r2SCAN run on In3P2Sb in Imm2 finished: average electron effective mass = 0.04 m_e
SCAN run on Sc4O3S3 in P2/m (remark: doubtful: it includes the strain energy of another functional's geometry) finished: ΔHf = -2.71 eV/atom
SevenNet-l3i5 (machine-learned potential) run on hexagonal Mg2Ni finished: average volume per atom = 17.1 Å^3/atom [experimental value: volume 17.25 Å³/atom (diffraction)]
rev-vdW-DF2 run on HfSnS3Se in P3m1, ε = +2.4% along [1-100], all other strain components zero finished: average electron effective mass = 0.47 m_e
r2SCAN run on Ag3NO4 in P-43n finished: average volume per atom = 12.5 Å^3/atom
PBEsol run on ordered CdSe0.5Te0.5 in P-6m2 finished: average volume per atom = 24.8 Å^3/atom
SCAN run on SrTiO3 in P4mm finished: average volume per atom = 12.0 Å^3/atom [experimental value: SrTiO3 (Pm-3m): volume 11.85 Å³/atom (diffraction)]
PBE run on ordered Hf0.25Zr0.25Ti0.5N in R3m, (0001)-plane biaxial strain: +3% finished: DOS near EF (about ±0.2 eV) = 0.373 states/eV per atom, energy relative to the unstrained structure = 26.76 meV atom⁻¹, average in-plane normal stress (+ tensile, − compressive) = 13.02 GPa
PBEsol run on Pt3Cd3Sn2 in Pm, +2% strain applied along the [001] axis finished: DOS near EF (about ±0.2 eV) = 0.335 states/eV per atom, energy relative to the unstrained structure = 0.231 meV atom⁻¹, axial stress under uniaxial loading (tensile positive) = 0.422 GPa
RPBE run on GeSb2Se2Te2, sheet, in-plane εxx = εyy = -0.75% (remark: doubtful) finished: average electron effective mass = 0.14 m_e
PBE run on ordered LuSe0.75S0.25 in Pm-3m finished: a = 5.578 Å, ρ = 9.269 g/cm^3, average nearest-neighbor distance = 2.789 Å
r2SCAN run on ordered Ga0.5Al0.5 in C2/m finished: Fermi-surface average of vF = 13.40 10⁵ m/s
PBEsol run on Cd2HgTe3 in I-4m2, (001)-plane biaxial strain: -0.8% finished: average volume per atom = 34.2 Å^3/atom
PBEsol run on PbLa2Cu2O6 in I4/mmm finished: DOS near EF (about ±0.4 eV) = 0.172 states/eV per atom
PBEsol run on ordered In0.5Ga0.5N in P3m1 finished: a = 3.354 Å, lattice constant c = 5.500 Å, ρ = 6.587 g/cm^3, average nearest-neighbor distance = 1.993 Å, shortest bond length from N to its first coordination sphere = 1.923 Å, distance from nitrogen to the furthest atom in its first coordination sphere = 2.171 Å
GFN1-xTB (tight binding) run on wurtzite InN in P6_3mc, ε = +3% along [0001], all other strain components zero finished: energy relative to the unstrained structure = 6.209 meV atom⁻¹, axial stress under uniaxial loading (tensile positive) = 3.747 GPa
PBE run on Sr2RuNbO6 in I4/m, (001)-plane biaxial strain: -3% finished: DOS near EF (about ±0.2 eV) = 0.309 states/eV per atom, degree of spin polarisation around EF = -88.30 %, maximum local spin moment = 0.761 Bohr magnetons, energy relative to the unstrained structure = 22.78 meV atom⁻¹, average in-plane normal stress (+ tensile, − compressive) = -9.685 GPa
r2SCAN run on ZrN in P6_3/mmc, -1% strain applied along the [0001] axis finished: average volume per atom = 12.0 Å^3/atom [experimental value: unstrained ZrN (Fm-3m): volume 11.99 Å³/atom (diffraction)]
PBE+D3(BJ) run on Si5C3Ge2 in I-4m2, (001)-plane biaxial strain: +1.6% finished: DOS near EF (about ±0.2 eV) = 0.192 states/eV per atom, average in-plane normal stress (+ tensile, − compressive) = 2.445 GPa
r2SCAN run on ordered Ge0.5Si0.5O2 in Cmmm finished: ρ = 5.332 g/cm^3, average nearest-neighbor distance = 1.804 Å, a = 6.047 Å, b-axis length = 6.112 Å, lattice constant c = 2.776 Å, ⟨d⟩ from the Ge site to its 6 NNs = 1.876 Å
r²SCAN+rVV10 run on CaZnO2 in P-4m2 finished: average electron effective mass = 0.29 m_e
PBE run on ZrSi4C3Ge2 in P3m1 (remark: doubtful: it includes the strain energy of another functional's geometry) finished: ΔHf = -0.01 eV/atom
PBE+D3(BJ) run on α-MgCl2 in R-3m, at 1 GPa finished: theoretical lowest direct bandgap = 5.608 eV [experimental value: MgCl2 (R-3m) at ambient pressure: band gap 9.2 eV]
PBEsol run on YScGa4N6 in Cm, +1.6% biaxial strain in the (100) plane, other dimensions held finished: hole effective mass (harmonic mean over directions) = 1.403 m_e, energy relative to the unstrained structure = 6.753 meV atom⁻¹, average in-plane normal stress (+ tensile, − compressive) = 5.337 GPa
LDA run on tetragonal MoSi2, under 12 GPa pressure (remark: without LO-TO splitting) finished: top zone-centre optical mode = 474 cm-1 [experimental value: MoSi2 (I4/mmm) at ambient pressure: highest zone-centre phonon 440 cm⁻¹ (Raman scattering)]
PBE run on CoPtSi4 in R-3m finished: DOS near EF (about ±0.4 eV) = 0.230 states/eV per atom
RPBE run on wurtzite AlAs in P63mc (remark: without LO-TO splitting) finished: top zone-centre optical mode = 343 cm-1 [experimental value: AlAs (zinc blende, F-43m): highest zone-centre phonon 363 cm⁻¹ (Raman)]
LDA run on alpha-Co in P6_3/mmc finished: average volume per atom = 10.0 Å^3/atom [experimental value: volume 11.08 Å³/atom (diffraction)]
PBE run on MnRh in Pm-3m finished: K0 = 186 GPa
PBE run on TiNb3Co8 in P-4m2 (remark: doubtful: it includes the strain energy of another functional's geometry) finished: ΔHf = -0.18 eV/atom
PBE run on LiTaO3 in Cmcm finished: ΔE (vs. Pnma phase) = 38.34 meV atom⁻¹
PBE run on LiIr2Tl in P6_3/mmc (remark: doubtful: it includes the strain energy of another functional's geometry) finished: ΔHf = 0.35 eV/atom